[PBE] TeMoO6 (space group P4mm): ρ_calc = 4.727 g/cc, mean nearest-neighbour (NN) spacing = 1.861 Å, unit-cell parameter a = 5.370 Å, cell length c = 3.893 Å, average nearest-neighbor distance at the 5-coordinate Te site = 1.920 Å
[PBE] beta-AgI (space group P6_3mc): ρ_calc = 5.353 g/cc, mean nearest-neighbour (NN) spacing = 2.870 Å, unit-cell parameter a = 4.685 Å, cell length c = 7.662 Å, average nearest-neighbor distance at the 4-coordinate Ag site = 2.871 Å [lab value: density = 5.67 g/cm³ (β, wurtzite), a = 4.592, c = 7.51 Å (wurtzite)]
[PBE] InScTe3 (space group Cc): ρ_calc = 4.836 g/cc, mean nearest-neighbour (NN) spacing = 2.831 Å, unit-cell parameter a = 15.29 Å, lattice parameter b = 6.822 Å, cell length c = 8.534 Å, interaxial angle β in the conventional cell = 123.2 deg
[PBEsol] HfZrSe4 (space group P-4m2): ρ_calc = 7.021 g/cc, mean nearest-neighbour (NN) spacing = 2.661 Å, unit-cell parameter a = 4.572 Å, cell length c = 6.625 Å, average nearest-neighbor distance at the 2-coordinate Se site = 2.661 Å
[PBEsol] RhCoAl4 (space group P4/mmm): ρ_calc = 4.793 g/cc, mean nearest-neighbour (NN) spacing = 2.461 Å, unit-cell parameter a = 4.153 Å, cell length c = 5.419 Å, average nearest-neighbor distance at the 10-coordinate Rh site = 2.548 Å
[rVV10] Ge2VSbS5 (space group P3m1): ρ_calc = 4.154 g/cc, mean nearest-neighbour (NN) spacing = 2.615 Å, unit-cell parameter a = 3.812 Å, cell length c = 15.20 Å, average S-site bond length (first coordination sphere) = 2.666 Å
[PBEsol] wurtzite InSb: ρ_calc = 5.673 g/cc, mean nearest-neighbour (NN) spacing = 2.821 Å, unit-cell parameter a = 4.598 Å, cell length c = 7.566 Å, average nearest-neighbor distance at the 4-coordinate Sb site = 2.823 Å [lab value: InSb (P63mc): a = 4.571, c = 7.522 Å (nanostructure, X-ray diffraction); InSb (zincblende, F-43m): density = 5780 kg/m³ (298 K)]
[r2SCAN] LaFe2Ge2 (space group I4/mmm): ρ_calc = 7.668 g/cc, mean nearest-neighbour (NN) spacing = 2.510 Å, unit-cell parameter a = 4.122 Å, cell length c = 10.09 Å, average nearest-neighbor distance at the 4-coordinate Fe site = 2.323 Å [lab value: a = 4.11, c = 10.581 Å (CeAl2Ga2 type)]